We ran HSEsol on Cu$_{2}$Ga$_{2}$ScY [P$\bar{3}$m1] (9 GPa) and found that its minimum optical phonon frequency ω$_{min}$ at the Γ point (imaginary modes negative) is 102.8 cm^-1.
When GeLiRhTi [F$\bar{4}$3m] (cell parameters taken from LiHfRhGe) is calculated with revPBE0, the calculated E$_{g}$ is 2.4 eV.
We ran TPSS on TiGeSi [Imm2] and found that its DOS within ~0.2 eV of E$_{F}$ is 0.486 states/eV per atom and its ⟨v$_{F}$⟩ is 5.955 10⁵ m/s.
We ran PET-OMat-S (machine-learned potential) on Cd$_{2}$SeSn$_{4}$Te$_{5}$ [P3m1] and found that its E$_{form}$ is -0.3 eV per atom.
We ran MS-B86bl on MgO$_{3}$Zn$_{2}$ [I4/mmm] ((001) in-plane biaxial strain of +0.8%) and found that its strain energy is 0.544 meV atom⁻¹ and its mean in-plane stress (negative in compression) is 1.860 GPa.
We ran r2SCAN+D3(BJ)-ATM on Ag$_{2}$AsN$_{4}$P [I$\bar{4}$] and found that its electron effective mass is 0.31 m_e.
When Al$_{3}$As$_{6}$Ga$_{2}$Sb [P3m1] is calculated with SOGGA, the average volume per atom is 24 A^3/atom.
When Cs$_{2}$MgPbS$_{4}$ [I$\bar{4}$2m] is calculated with PET-OMAD-S (machine-learned potential), the average volume per atom is 29 A^3/atom.
We ran r2SCAN meta-GGA on Na2BiInS4 [P2/m] and found that its average volume per atom is 23 A^3/atom.
We ran r2SCAN meta-GGA on MnGa4 [Im-3m] (+2% biaxial strain in the (111) plane) and found that its unit-cell parameter a is 5.633 Å, its density is 6.206 g/cm³, its mean nearest-neighbor separation is 2.430 Å, its minimum first-shell coordination distance d$_{min}$ of Ga is 2.395 Å, its longest Ga–neighbour distance in the first coordination sphere is 2.454 Å and its strain perpendicular to the (111) plane is -0.728 %. In the lab, unstrained MnGa4 (cubic PtHg4 type, Im-3m) shows a = 5.596 Å (300 K, powder X-ray diffraction).
When cubic perovskite FeO$_{3}$Sr [Pm$\bar{3}$m] ((110) in-plane biaxial strain of +3%) is calculated with PBEsol+DMFT, the largest local d moment surviving at long times in the paramagnet is 3.761 μB and the largest instantaneous d-shell moment m$_{inst}$ is 3.921 μB.
When Ag$_{2}$HfTe$_{4}$Zn [I$\bar{4}$2m] is calculated with HSE06 hybrid DFT, the average volume per atom is 32 A^3/atom.
When Ga4PAs2Sb [R3m] is calculated with DFT (PBEsol), the minimum optical phonon frequency ω$_{min}$ at the Γ point (imaginary modes negative) is 41.06 cm^-1.
When Al$_{2}$InN$_{3}$ [P3m1] ([0001] axis strained uniaxially by +2%) is calculated with WC, the average volume per atom is 12 A^3/atom.
When Al$_{3}$HfIr$_{3}$Mg$_{3}$Ti$_{2}$ [Imm2] is calculated with DFT (PBEsol), the bulk modulus K is 157 GPa.
When Ag$_{2}$ScY [P4/mmm] is calculated with PET-MAD-S 1.6 (machine-learned potential), the modulus of rigidity (Hill average) is 29.30 GPa, the VRH Young's modulus is 77.09 GPa, the elastic stiffness coefficient c$_{11}$ is 93.63 GPa, the elastic stiffness coefficient c$_{12}$ is 56.20 GPa, the elastic stiffness coefficient c$_{13}$ is 55.36 GPa and the elastic stiffness coefficient c$_{33}$ is 107.0 GPa.
When C$_{3}$Ge$_{3}$Si$_{2}$ [Fmm2] is calculated with DFT (PBEsol) (remark: without LO-TO splitting), the highest phonon wavenumber at q = 0 (without LO–TO splitting) is 725 cm^-1.
When At$_{8}$Cd$_{3}$Mg [I$\bar{4}$2m] is calculated with r2SCAN+D3(BJ) (remark: doubtful), the hole effective mass m$_{h}$* harmonically averaged over directions is 0.583 m_e.
We ran HSE06 hybrid DFT on F$_{6}$GaKTl$_{2}$ [Fm$\bar{3}$m] and found that its average volume per atom is 18 A^3/atom.
When HgZn3Se2Te2 [P3m1] is calculated with TPSSh, the calculated smallest valence-to-conduction band gap at the same k-point is 0.435 eV.
When Ba4CaTe5 [I4/mmm] (+2.4% biaxial strain in the (110) plane, other dimensions held) is calculated with HSE06 hybrid DFT, the mean nearest-neighbor separation is 3.414 Å, the minimum first-shell coordination distance d$_{min}$ of Te is 3.327 Å and the longest Te–neighbour distance in the first coordination sphere is 3.682 Å.
We ran rVV10 on Au$_{3}$Ga$_{3}$S$_{3}$SeTe$_{2}$ [P31m] and found that its bulk modulus K is 34 GPa.
When CuPd [P4/mmm] (cell parameters taken from AuCu) is calculated with HSE06 hybrid DFT (remark: without LO-TO splitting), the highest phonon wavenumber at q = 0 (without LO–TO splitting) is 175 cm^-1.
When FeGeK$_{2}$Te$_{4}$ [I$\bar{4}$2m] ([001] axis strained uniaxially by -1%) is calculated with HSE06 hybrid DFT (remark: doubtful: the cell isn't fully relaxed), the net spin moment is 0.5 Bohr magnetons per atom.
When Ba$_{4}$BiBrTe$_{2}$ [I4/mmm] is calculated with DFT (PBEsol), the minimum optical phonon frequency ω$_{min}$ at the Γ point (imaginary modes negative) is 38.57 cm^-1.
When cubic Laves phase LaNi$_{2}$ is calculated with HSE06 hybrid DFT, the DOS within ~0.2 eV of E$_{F}$ is 0.389 states/eV per atom.
We ran HSE06 hybrid DFT on CsHS [I4/m] and found that its average volume per atom is 27 A^3/atom.
When Cd$_{2}$O$_{7}$Zn$_{5}$ [R3m] is calculated with r2SCAN meta-GGA (remark: doubtful: two programs disagree under PBEsol), the orientation-averaged phonon thermal conductivity at room temperature is 11.04 W m-1 K-1, the lattice thermal conductivity κ$_{⊥}$ (normal to c) at room temperature is 13.80 W m-1 K-1, the c-axis κ$_{lat}$ at room temperature is 5.520 W m-1 K-1 and the direction-averaged lattice contribution to the thermal conductivity at room temperature with every element isotopically pure is 11.64 W m-1 K-1.
We ran SCAN+rVV10 on Ba2LaTaO6 [I4/m] and found that its calculated E$_{g}$ is 4.1 eV.
When InSi$_{5}$ [P4/mmm] (cell parameters taken from InAl$_{5}$) is calculated with r2SCAN meta-GGA, the product of resistivity and electron mean free path along the c direction is 11.22 10⁻¹⁶ Ω m².
We ran r2SCAN+D4 on Mg2SiO4 [Fd-3m] (+3% biaxial strain in the (110) plane, other dimensions held) and found that its low-frequency dielectric constant is 9. Measurements on unstrained Mg2SiO4 (forsterite, Pnma) find a static permittivity of 6.22 (298 K, at 1 MHz).
When C$_{2}$TiW$_{2}$ [Immm] is calculated with optB86b-vdW, the E$_{form}$ is -0.4 eV per atom.